Calculated properties

* monoclinic RbAuI2Br2 (P2_1/c): r2SCAN+rVV10 V/N 35.7 Å³/atom
* hexagonal SrCu intermetallic (P6_3/mmc): vdW-DF-cx V/N 30.0 Å³/atom
* monoclinic LiBeH2(BH4) (C2): r2SCAN V/N 10.8 Å³/atom
* orthorhombic gallium oxide (Ga2O3) (Pmn2_1): r2SCAN V/N 11.0 Å³/atom [measured: Ga2O3 (C2/m): volume 10.44 Å³/atom (273 K, diffraction)]
* orthorhombic Li2Mo3Ir15 intermetallic (Cmcm): PBEsol V/N 13.9 Å³/atom
* BaCdAsF (P4/nmm): r2SCAN+rVV10 V/N 23.0 Å³/atom
* PbCl2-type SnCl2: r2SCAN+rVV10 V/N 26.2 Å³/atom [measured: volume 26.49 Å³/atom (diffraction)]
* orthorhombic tin tungsten oxide (SnWO4) (Pnma): r2SCAN+rVV10 V/N 17.3 Å³/atom [measured: SnWO4 (Pnna): volume 13.65 Å³/atom (diffraction)]
* LN-type ZnSnO3: HSE06 V/N 11.2 Å³/atom
* hexagonal BaCo2Ga6Al3 intermetallic (P6/mmm): r2SCAN V/N 17.3 Å³/atom
* orthorhombic sodium lithium uranium oxide (NaLiUO4) (Pmc2_1): r2SCAN V/N 13.0 Å³/atom
* rhombohedral PbGeTe2 (R3m): r2SCAN+rVV10 V/N 30.6 Å³/atom
* trigonal CsLaHg2Zn2 intermetallic (P-3m1): r2SCAN V/N 31.0 Å³/atom
* trigonal Lu3ScS2Br4 (P3m1): r2SCAN+rVV10 V/N 23.9 Å³/atom
* monoclinic bismuth niobium oxide (BiNbO4) (C2): r2SCAN V/N 15.5 Å³/atom [measured: BiNbO4 (P-1): volume 13.55 Å³/atom (diffraction)]
* orthorhombic Cs2Na3(CN2)2(N3) (Fmmm): r2SCAN V/N 18.5 Å³/atom
* orthorhombic IrAsS (Pca2_1): r2SCAN V/N 16.4 Å³/atom
* hexagonal lithium molybdenum nitride (LiMoN2) (P6_3/mmc): r2SCAN V/N 9.5 Å³/atom
* cubic titanium rhenium silicide (TiRe2Si) (Fm-3m): BEEF-vdW V/N 14.2 Å³/atom
* monoclinic silver zinc indium selenide (AgZnInSe3) (Cm): r2SCAN+rVV10 V/N 25.8 Å³/atom
* orthorhombic barium titanium oxide (Ba3Ti2O7) (Fmm2): r2SCAN V/N 14.4 Å³/atom
* NaBeH3 (P212121): HSE06 V/N 10.2 Å³/atom
* monoclinic aluminum chloride (AlCl3) (C2/m): r2SCAN+rVV10 V/N 22.1 Å³/atom [measured: volume 22.09 Å³/atom (diffraction)]
* orthorhombic niobium beryllium boride (NbBeB) (Pmma): r2SCAN V/N 10.1 Å³/atom
* AgTaSe2 (P63/mmc): r2SCAN+rVV10 V/N 21.2 Å³/atom
* rhombohedral yttrium actinium scandium oxide (YAc2ScO6) (R3): r2SCAN V/N 15.0 Å³/atom
* tetragonal ordered Zr0.5Ti0.5N (I4_1/amd): r2SCAN V/N 10.9 Å³/atom
* Tl2Mg(CO3)2 (R-3m): HSE06 V/N 15.7 Å³/atom
* cubic NaTcSiO6 (F-43m): r2SCAN V/N 10.5 Å³/atom
* hexagonal LaRh3Ga2 intermetallic (P6/mmm): r2SCAN V/N 17.5 Å³/atom
* orthorhombic Cr3BN (Cmcm): PBEsol V/N 8.8 Å³/atom
* orthorhombic SbSCl (Pnma): HSE06+D3 V/N 23.9 Å³/atom